Computed values

TiSi in #65 by WC -> formation energy -0.60 eV/atom [measured: TiSi (Pnma): formation enthalpy -143 kJ/mol (mass spectrometry)]
spinel ZnIn2O4 by revPBE+D3 (remark: doubtful: it includes the strain energy of another functional's geometry) -> formation energy -1.54 eV/atom
ordered Sr1.5Ca1.5Hg2 in #38 by PET-OMAD-S (machine-learned potential) -> formation energy -0.49 eV/atom
Sn4Ge2HfSiO16 in #69 by PBEsol (remark: doubtful: it includes the strain energy of another functional's geometry) -> formation energy -2.02 eV/atom